Relaxed structures from a DFT study of vanadium (V, which isn't a vacancy) on B's site in BN (F-43m)

They can include metastable forms and reference structures, such as a clean host or a free molecule. Learned potentials proposed many of the starting structures, and made any amorphous part.

A periodic cell (B63N64V, charge +1, atomic moments summing to 0.9 μB), relaxed in r2SCAN:
128
Lattice="-7.2194 0 7.2194 0 7.2194 7.2194 -7.2194 7.2194 0" pbc="T T T"
B -3.61 3.609 0.002
V -7.22 7.218 0.027
B -3.614 1.805 1.81
B -5.407 3.596 1.812
B -1.813 3.622 1.812
B -3.607 5.412 1.81
N -2.708 2.707 2.705
N -4.512 4.51 2.705
N -6.322 6.316 2.703
N -8.118 8.121 2.703
B -3.611 -0.001 3.61
B -5.41 1.805 3.606
B -1.811 1.806 3.613
B -7.217 3.607 3.611
B -3.61 3.609 3.61
B -0.003 3.61 3.611
B -9.026 5.408 3.62
B -5.409 5.412 3.613
B -1.811 5.413 3.606
B -7.22 7.219 3.616
B -3.61 7.218 3.61
B -5.414 9.029 3.62
N -4.512 2.708 4.509
N -6.316 4.515 4.507
N -2.709 4.51 4.509
N -8.122 6.316 4.509
N -4.513 6.317 4.51
N -9.927 8.12 4.51
N -6.318 8.121 4.509
N -8.124 9.922 4.507
B -3.606 1.805 5.408
B -7.222 1.852 5.371
B -9.027 3.62 5.413
B -5.408 3.621 5.407
B -1.813 3.596 5.406
B -10.821 5.409 5.414
B -7.218 5.416 5.415
B -3.614 5.412 5.408
B -9.023 7.218 5.416
B -5.416 7.218 5.416
B -7.222 9.021 5.415
B -3.619 9.028 5.414
B -5.413 10.817 5.412
B -7.218 12.585 5.371
N -6.313 2.719 6.31
N -8.123 4.514 6.314
N -4.511 4.515 6.312
N -9.928 6.316 6.315
N -6.317 6.317 6.314
N -2.708 6.315 6.317
N -11.731 8.122 6.317
N -8.123 8.12 6.314
N -4.512 8.121 6.315
N -9.929 9.922 6.312
N -6.317 9.923 6.314
N -8.127 11.718 6.31
B -9.069 1.855 7.214
B -5.368 1.858 7.218
B -7.219 3.62 7.218
B -3.61 3.609 7.215
B -9.024 5.416 7.221
B -5.416 5.416 7.217
B -10.823 7.219 7.219
B -7.22 7.218 7.219
B -3.617 7.218 7.219
B -9.024 9.021 7.217
B -5.416 9.02 7.221
B -7.221 10.817 7.218
B -9.072 12.579 7.218
B -5.371 12.582 7.214
N -8.126 2.719 8.123
N -9.93 4.515 8.121
N -6.317 4.514 8.12
N -11.732 6.316 8.116
N -8.123 6.317 8.12
N -4.512 6.315 8.119
N -9.928 8.122 8.12
N -6.317 8.12 8.12
N -2.707 8.121 8.116
N -11.71 9.95 8.121
N -8.123 9.923 8.12
N -4.51 9.922 8.121
N -9.949 11.706 8.121
N -6.314 11.717 8.123
N -13.411 8.274 8.24
N -8.248 13.382 8.24
B -5.412 3.622 9.027
B -7.222 5.416 9.023
B -3.621 5.409 9.026
B -9.023 7.219 9.023
B -5.416 7.218 9.023
B -10.819 9.028 9.026
B -7.218 9.02 9.023
B -9.028 10.815 9.027
B -7.217 1.861 9.071
B -12.595 7.223 9.062
B -7.222 12.576 9.071
B -9.065 14.433 9.062
N -8.124 4.515 9.927
N -9.927 6.317 9.924
N -6.318 6.316 9.925
N -11.716 8.124 9.941
N -8.122 8.121 9.925
N -4.513 8.12 9.924
N -9.927 9.924 9.926
N -6.316 9.922 9.927
N -13.537 9.95 9.946
N -11.732 11.732 9.926
N -8.122 11.706 9.946
N -9.943 13.532 9.941
B -5.414 5.409 10.82
B -7.22 7.218 10.822
B -9.025 9.027 10.82
B -10.83 10.828 10.83
N -8.12 6.315 11.728
N -9.941 8.123 11.715
N -6.319 8.121 11.729
N -11.732 9.925 11.73
N -8.122 9.946 11.711
N -13.537 11.71 11.711
N -9.928 11.731 11.73
N -11.718 13.533 11.715
B -9.059 7.222 12.598
B -12.6 14.434 12.598
N -8.235 8.257 13.419
N -13.424 13.399 13.419
N -9.946 9.947 13.536
N -11.713 11.709 13.536

A periodic cell (B139N140V, charge +2), relaxed in r2SCAN:
280
Lattice="0 -10.829 -7.2194 10.829 7.2194 0 7.2194 0 10.829" pbc="T T T"
N 2.728 -8.101 -6.316
N 1.014 -9.815 -6.206
N 9.814 -4.623 -6.207
B 3.627 -9.02 -5.409
B 1.811 -7.202 -5.41
B 5.415 -7.219 -5.415
B 7.202 -5.42 -5.409
B 8.963 -3.589 -5.355
B 10.809 -1.744 -5.354
N 2.728 -9.926 -4.491
N 0.903 -8.101 -4.492
N 4.516 -8.121 -4.51
N 2.709 -6.313 -4.511
N 6.314 -6.318 -4.51
N 4.513 -4.511 -4.512
N 8.102 -4.513 -4.493
N 6.313 -2.705 -4.51
N 9.922 -2.703 -4.505
B 1.81 -9.018 -3.592
B 3.611 -7.218 -3.609
B 7.219 -7.221 -3.608
B 1.805 -5.414 -3.61
B 5.411 -5.414 -3.607
B 9.019 -5.419 -3.593
B 3.612 -3.61 -3.611
B 7.203 -3.604 -3.593
B 10.827 -3.609 -3.593
B 9.011 -1.792 -3.592
B 10.823 0.017 -3.592
N 2.708 -8.12 -2.704
N 6.318 -8.122 -2.707
N 4.511 -6.318 -2.708
N 8.121 -6.317 -2.704
N 2.71 -4.515 -2.708
N 6.312 -4.51 -2.704
N 9.926 -4.512 -2.706
N 4.515 -2.708 -2.707
N 8.118 -2.704 -2.703
N 11.73 -2.706 -2.708
N 6.315 -0.902 -2.706
N 9.924 -0.898 -2.703
N 8.119 0.902 -2.707
N 11.731 0.908 -2.701
B 3.61 -9.024 -1.804
B 5.415 -7.217 -1.808
B 3.612 -5.418 -1.804
B 7.218 -5.41 -1.803
B 10.83 -5.415 -1.801
B 1.81 -3.627 -1.81
B 5.416 -3.61 -1.8
B 9.022 -3.606 -1.799
B 12.631 -3.612 -1.803
B 3.627 -1.81 -1.809
B 7.218 -1.802 -1.799
B 10.825 -1.802 -1.799
B 5.419 0.001 -1.806
B 9.02 0.002 -1.799
B 12.632 0.002 -1.8
B 7.216 1.801 -1.807
B 10.825 1.803 -1.802
N 1.012 -1.013 -1.013
N 4.511 -8.12 -0.905
N 8.124 -8.12 -0.906
N 2.707 -6.316 -0.901
N 6.319 -6.313 -0.907
N 9.927 -6.315 -0.904
N 4.516 -4.517 -0.901
N 8.123 -4.51 -0.903
N 11.73 -4.512 -0.904
N 2.726 -2.727 -0.903
N 6.316 -2.706 -0.9
N 9.926 -2.706 -0.902
N 13.53 -2.707 -0.908
N 4.513 -0.904 -0.902
N 8.12 -0.901 -0.9
N 11.73 -0.901 -0.903
N 6.316 0.901 -0.903
N 9.924 0.903 -0.901
N 8.117 2.703 -0.904
N 11.731 2.708 -0.901
N 9.921 4.505 -0.906
B 5.41 -9.019 -0.017
B 3.608 -7.218 0
B 7.226 -7.203 -0.016
B 5.419 -5.413 -0.001
B 9.028 -5.409 -0.002
B 12.63 -5.417 -0.004
B 3.626 -3.626 0.006
B 7.221 -3.608 0.001
B 10.828 -3.608 0
B 14.421 -3.614 -0.017
B 1.865 -1.866 0.021
B 5.421 -1.807 0.004
B 9.023 -1.804 0.003
B 12.628 -1.804 -0.001
V 0.001 0 0.002
B 3.627 -0.002 0
B 7.22 -0.001 0.002
B 10.826 -0.001 0.002
B 5.416 1.802 -0.003
B 9.021 1.799 0
B 12.634 1.799 0.003
B 7.202 3.592 -0.005
B 10.827 3.592 0.002
B 8.963 5.355 -0.019
N 6.316 -8.103 0.883
N 4.512 -6.314 0.902
N 8.125 -6.313 0.899
N 11.732 -6.316 0.9
N 2.709 -4.516 0.905
N 6.319 -4.513 0.903
N 9.928 -4.51 0.901
N 13.532 -4.513 0.897
N 4.516 -2.711 0.905
N 8.122 -2.707 0.902
N 11.731 -2.706 0.902
N 15.321 -2.706 0.882
N 2.714 -0.907 0.907
N 6.317 -0.903 0.904
N 9.926 -0.902 0.902
N 13.532 -0.9 0.9
N 4.512 0.901 0.904
N 8.121 0.902 0.903
N 11.73 0.902 0.903
N 6.311 2.701 0.903
N 9.925 2.706 0.904
N 8.101 4.492 0.903
N 11.735 4.505 0.907
B 7.24 -8.965 1.744
B 16.184 -3.63 1.744
B 5.41 -7.203 1.799
B 9.037 -7.202 1.792
B 7.223 -5.408 1.803
B 10.831 -5.409 1.8
B 5.421 -3.612 1.808
B 9.025 -3.607 1.804
B 12.628 -3.609 1.801
B 3.628 -1.818 1.818
B 7.222 -1.806 1.806
B 10.826 -1.804 1.805
B 14.421 -1.799 1.798
B 5.421 -0.004 1.807
B 9.024 -0.003 1.805
B 12.629 0.001 1.806
B 7.218 1.799 1.805
B 10.829 1.799 1.808
B 14.44 1.804 1.808
B 9.017 3.591 1.811
B 12.645 3.593 1.818
B 1.865 -0.02 1.866
B 10.848 5.354 1.865
N 6.208 -9.818 2.596
N 8.127 -8.115 2.703
N 6.317 -6.316 2.706
N 9.931 -6.313 2.704
N 4.514 -4.514 2.708
N 8.123 -4.512 2.707
N 11.732 -4.511 2.705
N 15.333 -4.516 2.702
N 6.319 -2.709 2.708
N 9.927 -2.707 2.707
N 13.535 -2.706 2.705
N 4.516 -0.905 2.711
N 8.122 -0.903 2.708
N 11.731 -0.902 2.707
N 15.322 -0.883 2.705
N 6.317 0.901 2.708
N 9.926 0.902 2.708
N 13.531 0.907 2.708
N 8.12 2.703 2.71
N 11.731 2.705 2.711
N 9.925 4.492 2.727
N 13.54 4.508 2.711
N 11.735 6.313 2.714
B 9.085 -8.964 3.59
B 7.22 -7.202 3.608
B 10.846 -7.202 3.604
B 5.414 -5.41 3.611
B 9.027 -5.408 3.606
B 12.632 -5.411 3.606
B 7.222 -3.609 3.609
B 10.828 -3.608 3.607
B 14.421 -3.608 3.608
B 5.42 -1.81 3.611
B 9.025 -1.805 3.607
B 12.628 -1.802 3.609
B 16.183 -1.745 3.629
B 3.628 -0.006 3.627
B 7.221 -0.003 3.609
B 10.828 -0.001 3.609
B 14.422 0.017 3.613
B 5.42 1.803 3.611
B 9.025 1.8 3.611
B 12.633 1.804 3.613
B 10.833 3.593 3.627
B 14.443 3.604 3.614
B 12.645 5.402 3.626
N 8.123 -6.317 4.511
N 11.737 -6.311 4.512
N 6.317 -4.514 4.511
N 9.928 -4.512 4.51
N 13.537 -4.511 4.512
N 4.513 -2.71 4.512
N 8.123 -2.708 4.512
N 11.731 -2.707 4.51
N 15.334 -2.702 4.515
N 6.318 -0.905 4.513
N 9.927 -0.903 4.511
N 13.534 -0.899 4.512
N 17.142 -0.895 4.515
N 4.518 0.902 4.518
N 8.122 0.901 4.512
N 11.731 0.902 4.512
N 15.338 0.906 4.513
N 9.927 2.702 4.516
N 13.536 2.707 4.513
N 11.733 4.509 4.515
N 13.539 6.314 4.514
B 7.217 -5.413 5.412
B 10.831 -5.409 5.413
B 5.412 -3.613 5.41
B 9.025 -3.611 5.409
B 12.629 -3.606 5.415
B 7.22 -1.809 5.409
B 10.83 -1.804 5.409
B 14.421 -1.792 5.425
B 5.418 -0.004 5.413
B 9.027 0 5.408
B 12.633 0.003 5.413
B 16.231 0.017 5.425
B 7.223 1.805 5.409
B 10.833 1.803 5.414
B 14.436 1.808 5.416
B 9.027 3.61 5.414
B 12.636 3.607 5.418
B 14.439 5.408 5.414
N 8.122 -4.518 6.311
N 6.316 -2.712 6.313
N 9.929 -2.71 6.313
N 8.123 -0.904 6.316
N 11.736 -0.902 6.312
N 15.337 -0.899 6.32
N 6.319 0.902 6.317
N 9.93 0.902 6.314
N 13.536 0.904 6.316
N 17.143 0.905 6.319
N 11.733 2.707 6.316
N 15.339 2.707 6.316
N 13.536 4.511 6.316
N 15.339 6.314 6.314
B 7.215 -3.627 7.202
B 9.03 -1.812 7.201
B 12.633 -1.802 7.22
B 7.221 -0.002 7.202
B 10.846 0.003 7.203
B 14.433 0.005 7.224
B 9.037 1.816 7.202
B 12.637 1.807 7.216
B 16.237 1.805 7.219
B 10.834 3.614 7.213
B 14.434 3.605 7.215
B 16.233 5.401 7.202
N 8.123 -2.728 8.102
N 6.313 -0.908 8.114
N 9.946 -0.905 8.102
N 8.127 0.906 8.114
N 11.735 0.904 8.118
N 9.931 2.711 8.117
N 13.536 2.707 8.12
N 17.143 2.704 8.12
N 15.337 4.508 8.118
B 7.2 -1.866 8.964
B 9.084 0.019 8.964
B 10.846 1.816 9.011
B 12.634 3.61 9.018
B 16.23 3.593 9.013
B 14.422 5.403 9.011
N 9.934 0.906 9.923
N 11.734 2.71 9.924
N 13.533 4.51 9.923

A periodic cell (B139N140V, atomic moments summing to 1.8 μB), relaxed in r2SCAN:
280
Lattice="0 -10.829 -7.2194 10.829 7.2194 0 7.2194 0 10.829" pbc="T T T"
N 2.745 -8.087 -6.312
N 1.055 -9.774 -6.164
N 9.773 -4.665 -6.164
B 3.626 -9.017 -5.403
B 1.816 -7.203 -5.407
B 5.416 -7.22 -5.411
B 7.205 -5.424 -5.404
B 8.982 -3.634 -5.373
B 10.854 -1.762 -5.373
N 2.743 -9.922 -4.474
N 0.907 -8.084 -4.477
N 4.52 -8.119 -4.504
N 2.715 -6.309 -4.509
N 6.312 -6.321 -4.505
N 4.517 -4.511 -4.514
N 8.087 -4.517 -4.476
N 6.318 -2.706 -4.513
N 9.928 -2.708 -4.509
B 1.813 -9.013 -3.593
B 3.613 -7.216 -3.607
B 7.217 -7.224 -3.603
B 1.808 -5.414 -3.611
B 5.413 -5.414 -3.606
B 9.014 -5.424 -3.592
B 3.616 -3.612 -3.614
B 7.205 -3.61 -3.595
B 10.827 -3.609 -3.607
B 9.023 -1.803 -3.608
B 10.83 0.018 -3.594
N 2.71 -8.114 -2.7
N 6.318 -8.123 -2.702
N 4.513 -6.316 -2.706
N 8.118 -6.322 -2.697
N 2.715 -4.518 -2.712
N 6.31 -4.511 -2.7
N 9.924 -4.514 -2.704
N 4.522 -2.711 -2.713
N 8.12 -2.705 -2.704
N 11.729 -2.704 -2.707
N 6.319 -0.903 -2.709
N 9.924 -0.898 -2.704
N 8.121 0.902 -2.708
N 11.732 0.914 -2.698
B 3.609 -9.021 -1.804
B 5.415 -7.216 -1.807
B 3.613 -5.416 -1.805
B 7.217 -5.412 -1.803
B 10.828 -5.416 -1.802
B 1.815 -3.625 -1.814
B 5.416 -3.612 -1.802
B 9.023 -3.608 -1.803
B 12.629 -3.609 -1.808
B 3.628 -1.815 -1.814
B 7.22 -1.803 -1.803
B 10.826 -1.802 -1.805
B 5.417 -0.001 -1.806
B 9.022 0.001 -1.803
B 12.633 0.007 -1.8
B 7.219 1.803 -1.806
B 10.828 1.81 -1.801
N 1.055 -1.056 -1.055
N 4.508 -8.114 -0.908
N 8.123 -8.123 -0.902
N 2.706 -6.312 -0.901
N 6.318 -6.309 -0.909
N 9.927 -6.318 -0.901
N 4.52 -4.519 -0.901
N 8.122 -4.511 -0.901
N 11.729 -4.512 -0.903
N 2.743 -2.742 -0.907
N 6.318 -2.707 -0.901
N 9.926 -2.705 -0.902
N 13.525 -2.705 -0.912
N 4.516 -0.906 -0.904
N 8.121 -0.901 -0.9
N 11.727 -0.898 -0.904
N 6.317 0.9 -0.902
N 9.924 0.904 -0.901
N 8.118 2.703 -0.903
N 11.732 2.709 -0.901
N 9.927 4.508 -0.9
B 5.406 -9.014 -0.015
B 3.606 -7.213 -0.002
B 7.219 -7.205 -0.014
B 5.417 -5.413 -0.002
B 9.026 -5.413 0
B 12.632 -5.415 -0.001
B 3.624 -3.624 0
B 7.22 -3.609 0.001
B 10.828 -3.608 -0.001
B 14.422 -3.607 -0.017
B 1.847 -1.847 -0.024
B 5.417 -1.806 0.002
B 9.023 -1.804 0.001
B 12.627 -1.801 -0.005
V -0.001 -0.001 -0.001
B 3.612 -0.002 0.001
B 7.218 -0.001 0.002
B 10.825 0.003 0
B 5.412 1.799 0.001
B 9.021 1.803 0.002
B 12.632 1.808 0.002
B 7.202 3.592 0.002
B 10.827 3.608 0.002
B 8.981 5.372 0.025
N 6.312 -8.086 0.867
N 4.507 -6.307 0.898
N 8.124 -6.313 0.9
N 11.731 -6.318 0.901
N 2.706 -4.511 0.904
N 6.318 -4.511 0.903
N 9.928 -4.51 0.901
N 13.532 -4.512 0.899
N 4.516 -2.709 0.905
N 8.122 -2.707 0.903
N 11.73 -2.705 0.9
N 15.304 -2.701 0.865
N 2.711 -0.902 0.902
N 6.317 -0.904 0.905
N 9.926 -0.901 0.903
N 13.526 -0.895 0.896
N 4.512 0.9 0.906
N 8.12 0.901 0.905
N 11.727 0.906 0.902
N 6.307 2.696 0.905
N 9.922 2.705 0.906
N 8.085 4.475 0.909
N 11.728 4.51 0.902
B 7.195 -8.982 1.763
B 5.405 -7.201 1.795
B 9.027 -7.218 1.804
B 7.221 -5.413 1.804
B 10.83 -5.413 1.802
B 5.416 -3.609 1.806
B 9.025 -3.609 1.804
B 12.633 -3.608 1.801
B 16.201 -3.585 1.761
B 3.612 -1.806 1.807
B 7.22 -1.806 1.806
B 10.828 -1.804 1.804
B 14.421 -1.793 1.793
B 1.847 0.024 1.848
B 5.415 -0.003 1.808
B 9.023 -0.001 1.806
B 12.627 0.006 1.803
B 7.215 1.798 1.809
B 10.826 1.805 1.807
B 14.434 1.81 1.805
B 9.013 3.592 1.817
B 12.631 3.61 1.807
B 10.802 5.373 1.849
N 6.165 -9.774 2.554
N 8.121 -8.119 2.708
N 6.315 -6.313 2.704
N 9.931 -6.314 2.705
N 4.511 -4.511 2.707
N 8.124 -4.512 2.706
N 11.733 -4.511 2.704
N 15.337 -4.51 2.708
N 6.319 -2.709 2.708
N 9.928 -2.707 2.706
N 13.535 -2.704 2.702
N 4.515 -0.905 2.712
N 8.122 -0.904 2.709
N 11.73 -0.901 2.705
N 15.305 -0.865 2.7
N 6.316 0.898 2.712
N 9.925 0.901 2.709
N 13.525 0.914 2.706
N 8.115 2.696 2.715
N 11.727 2.707 2.71
N 9.919 4.476 2.745
N 13.534 4.513 2.708
N 11.728 6.319 2.712
B 9.068 -8.983 3.634
B 7.22 -7.217 3.607
B 10.847 -7.204 3.611
B 5.414 -5.412 3.609
B 9.027 -5.414 3.607
B 12.639 -5.411 3.608
B 7.221 -3.611 3.609
B 10.832 -3.61 3.606
B 14.438 -3.608 3.608
B 5.416 -1.808 3.611
B 9.025 -1.806 3.609
B 12.634 -1.803 3.606
B 16.202 -1.761 3.583
B 3.625 0.001 3.628
B 7.219 -0.004 3.613
B 10.829 0 3.61
B 14.423 0.018 3.605
B 5.419 1.803 3.617
B 9.023 1.798 3.616
B 12.629 1.809 3.61
B 10.825 3.594 3.628
B 14.437 3.61 3.61
B 12.633 5.414 3.613
N 8.125 -6.317 4.51
N 11.743 -6.308 4.512
N 6.317 -4.512 4.51
N 9.931 -4.513 4.508
N 13.538 -4.511 4.513
N 4.511 -2.708 4.512
N 8.124 -2.71 4.511
N 11.735 -2.708 4.507
N 15.339 -2.708 4.508
N 6.318 -0.906 4.514
N 9.929 -0.904 4.511
N 13.536 -0.899 4.508
N 17.148 -0.898 4.509
N 4.521 0.903 4.524
N 8.122 0.897 4.516
N 11.731 0.902 4.512
N 15.339 0.908 4.512
N 9.926 2.696 4.524
N 13.535 2.709 4.513
N 11.731 4.51 4.517
N 13.537 6.316 4.516
B 7.22 -5.418 5.409
B 10.836 -5.41 5.413
B 5.414 -3.61 5.413
B 9.028 -3.615 5.408
B 12.637 -3.608 5.412
B 7.221 -1.808 5.413
B 10.835 -1.807 5.408
B 14.439 -1.803 5.412
B 5.418 -0.002 5.419
B 9.026 -0.004 5.415
B 12.639 0 5.409
B 16.243 0.003 5.414
B 7.221 1.803 5.417
B 10.83 1.8 5.419
B 14.439 1.807 5.415
B 9.024 3.604 5.42
B 12.634 3.61 5.417
B 14.438 5.412 5.415
N 8.124 -4.522 6.306
N 6.317 -2.711 6.313
N 9.935 -2.714 6.306
N 8.125 -0.908 6.315
N 11.743 -0.903 6.306
N 15.342 -0.902 6.315
N 6.318 0.903 6.319
N 9.93 0.898 6.317
N 13.538 0.903 6.315
N 17.145 0.906 6.318
N 11.732 2.706 6.319
N 15.341 2.709 6.317
N 13.536 4.511 6.319
N 15.339 6.315 6.315
B 7.222 -3.627 7.202
B 9.036 -1.817 7.202
B 12.64 -1.805 7.214
B 7.221 -0.002 7.218
B 10.847 -0.005 7.204
B 14.439 0 7.218
B 9.026 1.802 7.219
B 12.637 1.805 7.219
B 16.241 1.805 7.219
B 10.829 3.608 7.22
B 14.439 3.61 7.22
B 16.243 5.413 7.217
N 8.128 -2.744 8.085
N 6.319 -0.902 8.118
N 9.964 -0.91 8.086
N 8.121 0.898 8.12
N 11.737 0.902 8.12
N 9.927 2.705 8.123
N 13.538 2.707 8.121
N 17.144 2.705 8.12
N 15.342 4.513 8.123
B 7.244 -1.848 8.982
B 9.068 -0.027 8.983
B 10.833 1.804 9.024
B 12.635 3.609 9.022
B 16.242 3.607 9.024
B 14.437 5.414 9.023
N 9.931 0.899 9.929
N 11.735 2.708 9.925
N 13.534 4.51 9.925

A periodic cell (B139N140V, charge -1, atomic moments summing to 2.5 μB), relaxed in r2SCAN:
280
Lattice="0 -10.829 -7.2194 10.829 7.2194 0 7.2194 0 10.829" pbc="T T T"
N 2.747 -8.086 -6.312
N 1.056 -9.775 -6.168
N 9.776 -4.667 -6.168
B 3.622 -9.021 -5.403
B 1.814 -7.209 -5.408
B 5.416 -7.222 -5.41
B 7.21 -5.422 -5.405
B 9 -3.638 -5.394
B 10.857 -1.778 -5.394
N 2.743 -9.923 -4.474
N 0.907 -8.084 -4.477
N 4.52 -8.12 -4.504
N 2.716 -6.311 -4.511
N 6.312 -6.323 -4.505
N 4.519 -4.513 -4.516
N 8.088 -4.518 -4.476
N 6.318 -2.707 -4.514
N 9.928 -2.709 -4.51
B 1.811 -9.015 -3.599
B 3.613 -7.218 -3.608
B 7.218 -7.224 -3.602
B 1.81 -5.415 -3.612
B 5.415 -5.416 -3.607
B 9.016 -5.424 -3.596
B 3.62 -3.615 -3.616
B 7.21 -3.613 -3.599
B 10.827 -3.61 -3.613
B 5.423 -1.808 -3.616
B 9.027 -1.807 -3.614
B 10.832 0.015 -3.597
N 2.71 -8.113 -2.701
N 6.318 -8.124 -2.702
N 4.514 -6.317 -2.708
N 8.118 -6.324 -2.696
N 2.718 -4.521 -2.715
N 6.312 -4.511 -2.701
N 9.923 -4.514 -2.702
N 4.526 -2.715 -2.716
N 8.121 -2.706 -2.704
N 11.728 -2.703 -2.708
N 6.32 -0.904 -2.71
N 9.925 -0.898 -2.705
N 8.121 0.901 -2.708
N 11.732 0.915 -2.699
B 3.607 -9.019 -1.806
B 5.414 -7.216 -1.808
B 3.615 -5.417 -1.807
B 7.218 -5.412 -1.806
B 10.826 -5.416 -1.804
B 1.822 -3.625 -1.813
B 5.418 -3.614 -1.804
B 9.023 -3.609 -1.806
B 12.626 -3.607 -1.812
B 3.63 -1.823 -1.813
B 7.221 -1.805 -1.806
B 10.827 -1.801 -1.808
B 5.417 -0.004 -1.806
B 9.023 0 -1.806
B 12.633 0.007 -1.804
B 7.22 1.803 -1.805
B 10.83 1.811 -1.802
N 1.094 -1.099 -1.068
N 4.505 -8.112 -0.911
N 8.122 -8.125 -0.899
N 2.705 -6.311 -0.904
N 6.319 -6.308 -0.912
N 9.925 -6.32 -0.899
N 4.524 -4.523 -0.902
N 8.122 -4.511 -0.901
N 11.729 -4.512 -0.902
N 2.758 -2.757 -0.907
N 6.32 -2.708 -0.902
N 9.925 -2.705 -0.902
N 13.521 -2.704 -0.915
N 4.519 -0.909 -0.905
N 8.121 -0.902 -0.901
N 11.726 -0.896 -0.905
N 6.317 0.899 -0.902
N 9.923 0.905 -0.902
N 8.119 2.703 -0.902
N 11.734 2.708 -0.903
N 9.932 4.507 -0.9
B 5.402 -9.011 -0.016
B 3.603 -7.21 -0.004
B 7.215 -7.204 -0.016
B 5.418 -5.414 -0.004
B 9.025 -5.414 0.001
B 12.631 -5.415 0
B 3.628 -3.627 -0.003
B 7.22 -3.61 0
B 10.828 -3.608 -0.003
B 14.419 -3.603 -0.019
B 1.838 -1.84 -0.019
B 5.416 -1.808 0.001
B 9.023 -1.804 -0.001
B 12.625 -1.799 -0.007
B 3.61 -0.008 0.004
B 7.218 -0.002 0.002
B 10.824 0.004 -0.001
B 5.41 1.798 0.002
B 9.021 1.805 0.002
B 12.632 1.811 0.001
B 7.205 3.594 0.005
B 10.831 3.611 0.005
B 8.992 5.381 0.037
N 6.307 -8.075 0.857
N 4.504 -6.303 0.896
N 8.123 -6.314 0.9
N 11.73 -6.319 0.902
N 2.707 -4.512 0.903
N 6.319 -4.511 0.902
N 9.928 -4.51 0.901
N 13.531 -4.511 0.898
N 4.519 -2.712 0.905
N 8.123 -2.707 0.903
N 11.728 -2.704 0.899
N 15.294 -2.696 0.855
N 2.718 -0.905 0.903
N 6.318 -0.904 0.905
N 9.925 -0.901 0.903
N 13.521 -0.89 0.892
N 4.514 0.899 0.907
N 8.119 0.9 0.905
N 11.724 0.907 0.901
N 6.307 2.694 0.906
N 9.92 2.704 0.907
N 8.084 4.474 0.909
N 11.73 4.502 0.903
B 7.177 -8.975 1.766
B 5.397 -7.199 1.794
B 9.021 -7.222 1.807
B 7.219 -5.414 1.803
B 10.829 -5.415 1.803
B 5.415 -3.609 1.806
B 9.025 -3.61 1.804
B 12.633 -3.606 1.801
B 16.194 -3.566 1.764
B 3.61 -1.803 1.803
B 7.219 -1.806 1.806
B 10.828 -1.803 1.803
B 14.419 -1.785 1.792
B 1.827 0.025 1.825
B 5.413 -0.004 1.809
B 9.023 0 1.806
B 12.625 0.01 1.801
B 7.215 1.798 1.81
B 10.824 1.808 1.807
B 14.43 1.813 1.803
B 9.015 3.596 1.818
B 12.627 3.612 1.803
B 10.802 5.392 1.825
N 6.115 -9.723 2.529
N 8.116 -8.118 2.708
N 6.313 -6.311 2.703
N 9.931 -6.315 2.705
N 4.509 -4.509 2.707
N 8.124 -4.512 2.706
N 11.733 -4.511 2.703
N 15.336 -4.505 2.707
N 6.32 -2.709 2.709
N 9.928 -2.707 2.705
N 13.532 -2.701 2.7
N 4.516 -0.906 2.714
N 8.122 -0.904 2.709
N 11.728 -0.899 2.705
N 15.288 -0.848 2.699
N 6.316 0.897 2.713
N 9.924 0.901 2.71
N 13.518 0.92 2.706
N 8.115 2.695 2.717
N 11.724 2.708 2.712
N 9.919 4.475 2.746
N 13.533 4.514 2.708
N 11.728 6.32 2.714
B 9.058 -8.993 3.646
B 7.216 -7.22 3.609
B 10.846 -7.207 3.613
B 5.411 -5.412 3.608
B 9.027 -5.417 3.607
B 12.641 -5.411 3.609
B 7.221 -3.612 3.609
B 10.833 -3.611 3.605
B 14.441 -3.604 3.609
B 5.415 -1.806 3.612
B 9.026 -1.807 3.609
B 12.636 -1.801 3.605
B 16.205 -1.763 3.584
B 3.622 0.003 3.626
B 7.219 -0.004 3.614
B 10.828 0.001 3.61
B 14.418 0.024 3.602
B 5.418 1.803 3.618
B 9.021 1.798 3.618
B 12.624 1.814 3.609
B 10.821 3.598 3.627
B 14.434 3.613 3.609
B 12.628 5.419 3.61
N 8.126 -6.317 4.509
N 11.745 -6.308 4.512
N 6.317 -4.512 4.51
N 9.932 -4.514 4.506
N 13.538 -4.512 4.512
N 4.511 -2.708 4.512
N 8.125 -2.711 4.51
N 11.736 -2.708 4.505
N 15.333 -2.705 4.507
N 6.319 -0.906 4.516
N 9.928 -0.905 4.511
N 13.534 -0.897 4.506
N 17.145 -0.891 4.508
N 4.522 0.902 4.525
N 8.121 0.896 4.517
N 11.73 0.903 4.513
N 15.336 0.911 4.512
N 9.925 2.694 4.525
N 13.533 2.71 4.514
N 11.73 4.51 4.519
N 13.537 6.316 4.517
B 7.221 -5.421 5.408
B 10.837 -5.413 5.413
B 5.414 -3.609 5.413
B 9.03 -3.617 5.407
B 12.64 -3.609 5.411
B 7.221 -1.809 5.415
B 10.837 -1.809 5.407
B 14.441 -1.806 5.407
B 5.418 -0.001 5.421
B 9.026 -0.005 5.418
B 12.639 -0.001 5.408
B 16.246 0.002 5.409
B 7.22 1.802 5.42
B 10.827 1.799 5.421
B 14.439 1.808 5.414
B 9.023 3.602 5.421
B 12.632 3.611 5.417
B 14.438 5.414 5.415
N 8.125 -4.525 6.303
N 6.318 -2.711 6.314
N 9.938 -2.717 6.303
N 8.126 -0.909 6.316
N 11.745 -0.905 6.303
N 15.343 -0.902 6.313
N 6.318 0.902 6.32
N 9.929 0.896 6.319
N 13.538 0.903 6.315
N 17.145 0.907 6.318
N 11.732 2.705 6.32
N 15.341 2.71 6.318
N 13.536 4.513 6.32
N 15.339 6.316 6.316
B 7.226 -3.628 7.202
B 9.039 -1.82 7.202
B 7.221 -0.003 7.227
B 10.849 -0.01 7.204
B 14.442 -0.002 7.215
B 9.022 1.797 7.228
B 12.637 1.804 7.221
B 16.244 1.805 7.219
B 10.828 3.606 7.222
B 14.44 3.612 7.221
B 16.246 5.417 7.225
N 8.133 -2.753 8.076
N 6.321 -0.899 8.126
N 9.972 -0.916 8.078
N 8.118 0.895 8.128
N 11.737 0.9 8.119
N 9.926 2.703 8.125
N 13.538 2.707 8.122
N 17.145 2.706 8.119
N 15.343 4.514 8.124
B 7.263 -1.854 8.988
B 9.072 -0.047 8.989
B 10.829 1.798 9.027
B 12.635 3.608 9.024
B 16.247 3.611 9.027
B 14.441 5.419 9.025
N 9.933 0.893 9.929
N 11.735 2.706 9.926
N 13.535 4.51 9.925
V 7.21 0.009 10.754
